Compound & Symmetry & System & experimental value & Functional & Remark & Result \\
\hline
CsBeSi3P5 & C2/c & - & - & HSE06 & - & calculated band gap 1.6 eV \\
Zn24Cd8OTe31 & R3m & - & - & r2SCAN & - & bulk modulus 48 GPa \\
MoWTaKSe6(0001) slab & P-6 & - & - & r²SCAN+rVV10 & may be polar & surface energy 0.5 J/m² \\
Cs2GeSe3 & C2/m & - & - & r²SCAN+rVV10 & - & hole mass in the lightest direction 1.42 mₑ; hole mass in the heaviest direction 3.59 mₑ; distance from the holes' edge to the other spin's 0.00 eV; holes' distance to the next band at their edge 0.26 eV \\
Ca2AuN & Cmcm & - & - & r²SCAN+rVV10 & - & formation energy -0.9 eV per atom \\
TlBa6Sr6O26(1-11) slab & P-1 & - & - & r2SCAN & perhaps lowered by a distortion & surface energy 0.6 J/m² \\
Sc2ZrWRu4 & R-3m & - & - & r2SCAN & - & shear modulus 99 GPa; Young's modulus 255 GPa \\
orthorhombic RhGe & - & - & volume 15.01 Å³/atom (diffraction) & revTPSS & - & volume 15 Å³ per atom \\
pre-perovskite PbTiO3 & I4/m & Al on Ti's site & - & r²SCAN, against HSE06's band edges & - & defect's acceptor level, above the valence-band top 0.85 eV; defect's deepest level, from the nearer band edge 0.85 eV \\
ReLaBa2O6(021) slab & P-1 & - & - & r2SCAN & - & adsorption energy of whole H2 in r2SCAN -0.13 eV \\
GaZnLiAs2 & P-4m2 & - & - & r²SCAN+rVV10 & - & shear modulus 47 GPa; Young's modulus 115 GPa \\
m-NbLaO4 & - & - & bulk modulus 111 GPa & PBEsol & - & bulk modulus 127 GPa \\
Al2AgO4 & P2_1/m & - & - & r2SCAN & - & calculated band gap 0.3 eV \\
NbScSi & P4/nmm & - & - & r2SCAN & the magnetic order is undecided & net magnetic moment 0.2 μB per atom \\
InRbSe2 & I-42d & - & - & r2SCAN & - & density 4.34 g/cm³; energy above competing phases 48 meV/atom; cohesive energy 3.13 eV/atom \\
GaAs & - & gap: G0W0, wavelength: 589, thickness: 500 & electronic permittivity 10.9 (used at 9-11 um) & r²SCAN with independent particles and G0W0's gap & - & spread of the onset of absorption between polarisations 0.00 eV; absorption coefficient at 589 nm 4.21 per μm; limiting solar efficiency of a film 500 nm thick 29.6 %; electronic permittivity by independent particles 10.40 \\
MoB2O6 & P222_1 & - & - & r2SCAN & - & volume 13 Å³ per atom \\
Al2Mn3B4 & Immm & - & - & r2SCAN & - & volume 10 Å³ per atom \\
Fe3VB4 & Pmmn & dilute Cu impurity & - & r2SCAN & - & heat of solution of Cu 1.14 eV; heat of solution of Cu at saturation 1.14 eV; change of volume by one atom of Cu 0.6 Å³; excess of the heat at saturation over that from the element 0.00 eV \\
AgSr4AsSeS2 & P6_3/mmc & - & - & HSE06 & - & calculated band gap 1.0 eV \\
AlPtCoMn & P4/nmm & - & - & r2SCAN & - & bulk modulus 192 GPa \\
ZnAl2Se4 & I-4 & - & band gap 3.52 eV (13 K, optical energy gap) & G0W0 with spin-orbit coupling & - & calculated band gap 3.9 eV \\
Ga5Zn4CsTe3Se3S6 & P1 & - & - & r²SCAN+rVV10 & - & net magnetic moment 0.0 μB per atom \\
Cu2La2BaO7 & I4/mmm & neutral vacant O site & - & r2SCAN & - & change of the net moment by a vacancy 0.00 μB \\